Computed values

Within the Hubbard-I limit (on PBEsol, with multiplets scaled to measurement), orthorhombic TmSmO3 (Pnma) is found to have a f-ion valence in the Hubbard-I approximation of 3 and a valence-band-to-f charge-transfer energy in the Hubbard-I approximation of 4.3 eV.
Within the Hubbard-I limit (on PBEsol, with multiplets scaled as the lanthanides' are), monoclinic NbNpO4 (C2/c) is found to have a f-ion valence in the Hubbard-I approximation of 3 and a valence-band-to-f charge-transfer energy in the Hubbard-I approximation of 6.6 eV.